Calculated properties

Crystal & Space group & System & Method & Remark & Result & measured \\
\hline
Cd5SeTe4 & Cm & neutral Te vacancy (site 3 of 4), 30-atom cell & mBJ & - & calculated widest gap near the Fermi level 1.367 eV; calculated gap between filled and empty levels 1.367 eV & undoped Cd5SeTe4 (alloy, F-43m): band gap = 1.43 eV (photoluminescence) \\
In2GaAlAs4 & Pmm2 & Zn substituting for Al, 1 in 4 & PBE & - & lattice constant a 4.210 Å; lattice constant b 4.196 Å; lattice constant c 11.96 Å; mean distance from the doped site to its 4 nearest neighbours 2.494 Å; change in volume per atom -0.145 % & - \\
MoB4 & Immm & - & PET-OMAD-S (machine-learned potential) & - & volume 8.4 Å³/atom & - \\
ordered Ga₀.₂₅Al₀.₇₅Sb & P1 & neutral V_Sb (site 3 of 4), 32-site supercell & PBE & - & calculated widest gap near the Fermi level 0.214 eV; calculated gap between filled and empty levels 0.000 eV & - \\
Bi₂Sb₄Se₉ & - & 2D slab & PBE & doubtful: it includes the strain energy of another functional's geometry & energy of formation -0.30 eV/atom & - \\
Pt₃PdSi₄ & Pm & Zn_Pt (site 2 of 3), 1-in-12 replacement & PBEsol & - & lattice constant a 5.552 Å; lattice constant b 3.586 Å; lattice constant c 5.953 Å; mean distance from the doped site to its 10 nearest neighbours 2.656 Å; change in volume per atom 0.062 % & - \\
ordered W₀.₅Mo₀.₅ & - & slab cut parallel to the (100) plane, t ≈ 8 Å, outermost Mo atoms replaced with Nb & PBEsol & - & work function 4.02 eV & - \\
B1 PbSe (0 0 1) & - & d_slab = 12.2 Å & SCAN & doubtful: it includes the strain energy of another functional's geometry & surface energy 0.22 J/m2 & - \\
InI (0 0 1) & Cmcm & d_slab = 9.3 Å & PBE & - & calculated band gap 1.81 eV & - \\
Ga₂Al₂N₂AsP & P2 & neutral Oᵢ, 32-atom cell, chemical potentials of the pure elements & PBE+D3(BJ) & doubtful: it includes the strain energy of another functional's geometry & defect formation energy -1.15 eV & - \\
Cd3HgSTe2Se & Cm & - & PET-OMat-S+D3(BJ) (machine-learned potential) & - & energy of formation -0.37 eV/atom & - \\
G-phase Ta₆Ni₁₆Si₇ & - & Bi_Si (site 1 of 2), 1-in-7 replacement & PBE & - & density of states within about 0.4 eV of the Fermi level 0.719 states/eV per atom & - \\
Ta₄NbMoC₆ & Cm & - & PET-MAD-S 1.6 (machine-learned potential) & - & elastic Debye temperature 496.7 K & - \\
Li4SnGe3N4O4 & P1 & - & PBEsol & - & mean electron mass 0.38 m_e & - \\
Pt₃Se₄S₂ & - & 2D slab & PBE & doubtful: the cell and its end members may not have kept one structure & energy of mixing from PtSe2 and PtS2 as such sheets 4.177 meV/atom & - \\
sphalerite ZnSe (1 1 0) & - & d_slab = 10.0 Å & PBE0@PBE & - & calculated smallest direct gap 3.530 eV & bulk ZnSe (cubic, F-43m): band gap = 2.8 eV \\
TiAlC2 & R-3m & neutral Al-on-Ti antisite, 28-atom cell, from the pure elements & PET-OMat-S (machine-learned potential) & - & defect formation energy 2.50 eV & - \\
Ge₅Si₂C & P3m1 & - & PBEsol & doubtful & density of states within about 0.2 eV of the Fermi level 0.114 states/eV per atom & - \\
rutile SnO₂ & - & neutral V_Sn, 24-site supercell & PBEsol & - & calculated widest gap near the Fermi level 1.112 eV; calculated gap between filled and empty levels 0.000 eV & undoped SnO2 (tetragonal, P42/mnm): band gap = 3.6 eV \\
RuCo (0 0 1) & P2/m & d_slab = 6.4 Å & PBE & - & spin polarisation near the Fermi level -17.74 %; largest spin moment on one atom 1.306 μB & - \\
ordered Sn₀.₅Ge₀.₅S (0 1 0) & Cm & d_slab = 7.9 Å & HSE03 & - & electron affinity 3.67 eV & - \\
La2NiSi3 & P-6m2 & (11-20) surface, 4.0 Å film & PBE & doubtful: it includes the strain energy of another functional's geometry & surface energy 1.13 J/m2 & - \\
Mg4SeTe3 & P3m1 & (11-20) surface, 4.5 Å film & PBE & - & mean distance to the nearest neighbour 2.662 Å; distance between the film's outermost nuclei 2.834 Å; shortest distance between two atoms 2.522 Å & - \\
BaLa₂Cl₈ (1 0 0) & C2/m & d_slab = 8.4 Å & PBEsol & - & ionization energy 7.46 eV & - \\